DFT results

Q: What does HISS give for Co₃Cu₂ in #166?
A: The computed band gap is 0.00 eV.

Task: estimate the PBEsol result for Cs₂CrF₂I₄ in #139.
Answer: computed band gap 0.00 eV

Q: What does PBE0 give for C7H6N4Se in P-1?
A: The computed band gap is 3.26 eV.

Q: What does HSE06 give for CrRu2Ir6 in C2/m (+1.6% biaxial strain in the (001) plane, other dimensions held)?
A: The computed band gap is 0.00 eV.

Task: estimate the r2SCAN+D3(BJ) result for C₈H₄N₂Se₂ in #14.
Answer: computed band gap 2.95 eV

Q: What does GLLB-SC give for BaSrHgP2 in Cmc21?
A: The computed band gap is 1.15 eV.

Task: estimate the DD-r2SCANH result for C₁₆F₈I₂ in #14 (4 GPa).
Answer: computed band gap 3.50 eV

Q: What does HSE06 give for LaLuP2 in Imma?
A: The computed band gap is 0.00 eV.

Q: What does mTASK give for TaCo6Ti5 in Cmmm (at 5 GPa)?
A: The computed band gap is 0.00 eV.

Task: estimate the N12 result for InSnCrCl₆ in #143.
Answer: computed band gap 1.47 eV

Task: estimate the DSH result for Ga₂S₂Te in #109.
Answer: computed band gap 3.49 eV

Q: What does HSE06 give for RbNdS₂ in #166 (remark: doubtful: the run may have ended in a false, metastable or unconverged electronic or spin state)?
A: The computed band gap is 3.17 eV.

Q: What does HSE06 give for Ba₂SnI₆ in #166 (with the lattice vectors of Sr₂SnI₆)?
A: The computed band gap is 2.37 eV.

Task: estimate the HSE06 result for KGaSiS₄ in #82 (I-4-ordered, unlike-pair fraction 100%).
Answer: computed band gap 4.36 eV

Task: estimate the HSE06 result for caesium hexafluoromanganate(IV) in #164 (+2% (0001) biaxial strain, out-of-plane dimension fixed).
Answer: computed band gap 5.45 eV

Q: What does PBEsol give for ordered ZnS₀.₅Se₀.₂₅Te₀.₂₅ in #156 (under uniaxial strain of +1% in the [0001] direction)?
A: The computed band gap is 0.20 eV.

Q: What does AM05 give for MnPt₃ in #194 (with the lattice vectors of MnFe₃)?
A: The computed band gap is 0.00 eV.

Task: estimate the HSE06+D3 result for PNO₂F₆ in #12 (+1% (001) biaxial strain).
Answer: computed band gap 5.71 eV

Q: What does HSE06 give for MgSiN2 in Cm (on the lattice of MgGeN2)?
A: The computed band gap is 3.42 eV.
In experiments on unstrained MgSiN2 (wurtzite-type superstructure, orthorhombic, Pna21), the band gap is 5.6 eV (powder, X-ray absorption and emission spectroscopy).

Q: What does rVV10 give for CB₄Cl₆O in #160?
A: The computed band gap is 3.93 eV.

Q: What does GW (G₀W₀@r2SCAN) give for PdSiSe₃ in #12 (under uniaxial strain of -2% in the [100] direction)?
A: The computed band gap is 1.94 eV.

Task: estimate the r2SCAN+D3(BJ) result for C32H22CuN8O4S4 in P1 (at 2 GPa).
Answer: computed band gap 0.53 eV

Q: What does r2SCAN give for MnRuIrGa in R3m?
A: The computed band gap is 0.00 eV.

Q: What does r2SCAN+SOC give for TiNb₅NiPt in #25 (+1.5% (100) biaxial strain, out-of-plane dimension fixed)?
A: The computed band gap is 0.00 eV.

Q: What does HSE12 give for HfFeAl5 in P4/mmm (at 10 GPa)?
A: The computed band gap is 0.00 eV.

Task: estimate the HSE06 result for CaB₂F₈ in #164.
Answer: computed band gap 10.44 eV

Q: What does HSE06 give for BaYCu₂Pb₂ in #164?
A: The computed band gap is 0.00 eV.

Task: estimate the HSE06+D3 result for beta-oxygen in #166 (0.5 GPa) (remark: doubtful: the pseudopotential, basis or grid may have caused an error).
Answer: computed band gap 4.09 eV

Task: estimate the GAM result for MnCo₄Te₆ in #148 (-3% (0001) biaxial strain) (remark: not the ground state).
Answer: computed band gap 0.00 eV

Q: What does r2SCAN give for Mg2VSb3 in Cmc21 (on the lattice of Mg2PSb3)?
A: The computed band gap is 0.00 eV.

Task: estimate the LDA result for diiron carbide in #140 (4 GPa).
Answer: computed band gap 0.00 eV

Task: estimate the PBEsol result for NbCu₃ in #221.
Answer: computed band gap 0.00 eV